## rock salt BrK in Fm-3m, no. 225
GW (G₀W₀@PBE) results
computed VBM–CBM gap: 7.17 eV
experiment: band gap 7.3 eV (threshold of recombination-luminescence excitation)

## BaCd2P2 in P-3m1
GLLB-SC results
electron effective mass: 0.16 m_0

## monoclinic GeN2OSi in Cm, no. 8, -1.5% strain applied along the [010] axis
PBE results
electron effective mass: 0.45 m_0

## orthorhombic K2NbO6Ta in Amm2, no. 38
HSE06@PBE results
computed VBM–CBM gap: 5.88 eV
experiment: KTa0.5Nb0.5O3 (alloy): band gap 3.6 eV

## 10H-CSi in P3m1, no. 156, +2% strain applied along the [0001] axis
PBEsol results
mh* (harmonic average over directions): 0.702 m_0
strain energy: 6.559 meV/atom
σ (uniaxial, tension positive): 10.32 GPa
experiment: unstrained CSi (phase not stated): hole mass 1 m_e

## HfSe6VZr, two-dimensional (2D) nanosheet
PBE results
work function: 5.56 eV

## monoclinic Al2As2GaInSb2 in Cc, no. 9
PBEsol results
remark: doubtful: it includes the strain energy of another functional's geometry
formation energy: -0.21 eV per atom

## HgPb2Sn in Cm, at 3 GPa
r2SCAN results
DOS at EF: 0.469 states/eV per atom
mean Fermi speed: 10.86 10⁵ m/s

## rhombohedral AsLi2O6Ta in R-3, no. 148
MACE-MPA-0+D3(BJ) (machine-learned potential) results
GH: 110.3 GPa
VRH-averaged elastic modulus E: 271.9 GPa
c11: 306.0 GPa
c12: 64.45 GPa
c13: 124.2 GPa
c33: 289.6 GPa

## cubic antiperovskite Ca3GeO
HSE06 results
computed VBM–CBM gap: 0.55 eV
experiment: Ca3GeO (Imma): optical gap 0.8 eV (from a Tauc plot for a direct gap, at room temperature, by diffuse reflectance, on a pressed powder)

## rhombohedral ordered Sn0.25Ge0.75 in R3m, no. 160, -2% strain applied along the [0001] axis
PBE results
volume: 26.9 Å³/atom

## tetragonal AlBP2 in P-4m2, no. 115
PBE results
c33: 230.6 GPa
c44: 89.13 GPa

## CoIrGe2Si2 in R-3m
SevenNet-l3i5 (machine-learned potential) results
GH: 18.95 GPa
VRH-averaged elastic modulus E: 54.47 GPa
c11: 159.2 GPa
c12: 126.5 GPa
c13: 132.8 GPa
c33: 227.9 GPa

## rhombohedral Mo3Ta3W in R3m, no. 160, -1.5% biaxial strain parallel to (0001)
PBEsol results
strain along the (0001) plane normal: 1.776 %

## tetragonal Al5CuMoTa in P4/mmm, no. 123, -1% biaxial strain parallel to (001)
SevenNet-0 (machine-learned potential) results
strain energy: 1.918 meV/atom
mean in-plane stress σ∥ (positive = tensile): -2.060 GPa

## NiAs-type AlP in P63/mmc
LDA results
remark: doubtful: it includes the strain energy of another functional's geometry
energy relative to wurtzite: 174.8 meV/atom

## monoclinic ordered Ga0.75Al0.25N in Pm, no. 6, +1.2% strain applied along the [010] axis
PET-OMAD-S+D3(BJ) (machine-learned potential) results
volume: 11.0 Å³/atom

## LiNbO3 in C2/m, -0.5% biaxial strain in the (001) plane
PBEsol results
length of lattice vector a: 4.996 Å
length of lattice vector b: 9.568 Å
lattice parameter c: 5.036 Å
ρ: 4.176 g/cc
mean nearest-neighbour (NN) spacing: 1.970 Å
minimum distance from O to its nearest neighbors: 1.943 Å
experiment: unstrained LiNbO3 (R3c): density 4.7 g/cm³ (single crystal, Li-deficient)

## rhombohedral CoFe2Pd in R3m, no. 160
RPBE results
remark: doubtful: it includes the strain energy of another functional's geometry
formation energy: 0.06 eV per atom

## GeTi3O8 in C2/m
PBE results
mean bond length between the Ti site and its 6 nearest neighbours: 1.974 Å

## orthorhombic PbSi5Sn2 in Cmm2, no. 35, +2% biaxial strain parallel to (001)
PBEsol results
density of states within about 0.2 eV of the Fermi energy: 0.087 states/eV per atom
strain energy: 6.055 meV/atom
mean in-plane stress σ∥ (positive = tensile): 1.894 GPa

## monoclinic Al3N6Sc2Y in C2/m, no. 12, -2% biaxial strain parallel to (001)
PET-OMAD-S (machine-learned potential) results
strain energy: 12.48 meV/atom
mean in-plane stress σ∥ (positive = tensile): -9.998 GPa

## face-centered cubic Co
PBEsol+SOC results
density of states within about 0.2 eV of the Fermi energy: 1.187 states/eV per atom
mean Fermi speed: 3.643 10⁵ m/s
largest local spin magnetic moment μ_spin: 1.718 μ_B
experiment: Co (cubic close-packed (fcc), nanocrystalline, Fm-3m): ordered moment 1.8 μB (film, 21.6 nm, for Co, 300 K, SQUID magnetometry)

## TlAlF4 in P4/mmm, +1.5% uniaxial strain along [001]
PET-OMAD-S (machine-learned potential) results
strain energy: 0.681 meV/atom
σ (uniaxial, tension positive): 1.054 GPa

## Ge3Si3N8 in P-6, -2% uniaxial strain along [0001]
PBE results
length of lattice vector a: 7.946 Å
lattice parameter c: 2.966 Å
ρ: 4.241 g/cc
mean nearest-neighbour (NN) spacing: 1.775 Å
minimum distance from Ge to its nearest neighbors: 1.832 Å
longest Ge bond length in the first coordination shell: 1.876 Å

## TaNb4CrN6 in P3m1, +0.8% uniaxial strain along [11-20]
PET-MAD-S 1.6 (machine-learned potential) results
volume: 10.5 Å³/atom

## monoclinic Mo2Nb2W in C2/m, no. 12, +2.4% strain applied along the [010] axis
PET-MAD-S 1.6 (machine-learned potential) results
strain energy: 5.476 meV/atom
σ (uniaxial, tension positive): 4.447 GPa

## AuAsO2 in R-3m, on the lattice of AuSbO2
r2SCAN results
remark: doubtful: the gap is so narrow that the bands may be crossed or inverted
computed lowest direct band-gap energy E_dir: 1.232 eV

## trigonal ordered AlSe0.75S0.25 in P3m1, no. 156
rev-vdW-DF2 results
electron effective mass: 0.49 m_0

## rhombohedral B4MnTa in R3m, no. 160, -2% biaxial strain parallel to (0001)
PBEsol results
strain along the (0001) plane normal: 1.082 %

## monoclinic CrNbS2Se2 in P2/m, no. 10, +2.4% strain applied along the [010] axis
rev-vdW-DF2 results
longest Se bond length in the first coordination shell: 2.606 Å
mean transverse strain ε_trans: -0.537 %

## Tl2Y2S3O in Pm, +1% biaxial strain in the (001) plane
PBE results
remark: doubtful
electron effective mass: 0.68 m_0